## Sn2O (C2)
r2SCAN+rVV10 results
density: 5.99 g/cm³
energy above competing phases: 38 meV/atom
cohesive energy: 4.20 eV/atom
states at Fermi level: 0.01 per eV per atom

## TiTa2V2C4As (P6_3/mmc)
PBEsol results
computed band gap: 0.0 eV

## Ti2Mn2GaC3 (P6_3/mmc), double counting: fixed, bands: r2scan, kelvin: 600
r2SCAN+DMFT at 600 K with a fixed double counting, paramagnetic results
paramagnet's gap by DMFT: 0.0 eV
lasting local moment by DMFT: 1.25 μB
instantaneous local moment by DMFT: 2.24 μB

## iron(III) selenide (Fe2Se3) (Pmmn)
r2SCAN+rVV10 results
net moment: 0.0 μB/atom

## Lu2In3P5 (P2/m)
r2SCAN+rVV10 results
computed least direct gap: 0.09 eV

## Nb2Mn3Te (C2)
r2SCAN results
energy of formation: 0.0 eV/atom

## ScIr2 (P63/mmc)
r2SCAN results
volume: 17 Å³/atom
experimental value: ScIr2 (Fd-3m): volume = 16.53 Å³/atom (diffraction)

## Ag2ScRuO5 (P-1)
r2SCAN results
largest atomic moment: 1.50 μB
magnetisation: 0.00 T
lead of parallel spins over the best other order: -15 meV per magnetic atom

## FeAlRh2O6 (P-6m2)
LDA+U, by the generalised Bloch theorem results
period of the spin spiral, by the generalised Bloch theorem: 5 Å

## Si4CN4 (P2_1)
r2SCAN results
volume: 11 Å³/atom

## Nb3N4 (Cmcm)
r2SCAN results
energy of formation: -1.1 eV/atom

## Sc2HfN (C2/m)
r2SCAN results
remark: the magnetic order is undecided
largest atomic moment: 0.50 μB
magnetisation: 0.10 T
size of the spin polarisation at Fermi level: 10 %
lead of parallel spins over the best other order: 0.0 meV per magnetic atom

## AlSiO2N (Cc)
r2SCAN results
volume: 9 Å³/atom

## Tl2WSe4 (C2)
r2SCAN results
energy of formation: -0.4 eV/atom

## Na2HfS3 (C2/c)
r2SCANh results
energy of formation: -1.8 eV/atom

## CuZnMnGaO4 (I-4)
r2SCAN+U results
volume: 12 Å³/atom

## Sc4ZrN2 (Cmc2_1)
r2SCAN results
energy of formation: -1.1 eV/atom

## Cu3HgMnSbO6 (P1)
spin-polarised G0W0@HSE06 (with r2SCAN+U's spin-orbit coupling added) results
splitting of the conduction edge between the spins by G0W0 from HSE06 with spin-orbit coupling: 0.00 eV
band gap by G0W0 from HSE06 with spin-orbit coupling: 1.88 eV
margin from the conduction edge up to the lowest empty d level by G0W0 from HSE06 with spin-orbit coupling: 4.73 eV

## Ag2InAlO4 (P3)
r2SCAN results
density: 6.79 g/cm³
energy above competing phases: 41 meV/atom
cohesive energy: 4.56 eV/atom
states at Fermi level: 0.07 per eV per atom

## CaTi2Te5 (Cm)
r2SCAN results
net moment: 0.0 μB/atom

## MnCuZnP2 (Cm)
r2SCAN+rVV10 results
energy of formation: -0.3 eV/atom

## NaIrO2 (R-3m)
r2SCANh results
energy of formation: -1.2 eV/atom

## FeRu3 (0001) surface (P-6m2)
r2SCAN results
surface energy: 2.5 J/m2

## Cu6Sn (P2_1/m)
r2SCAN results
volume: 13 Å³/atom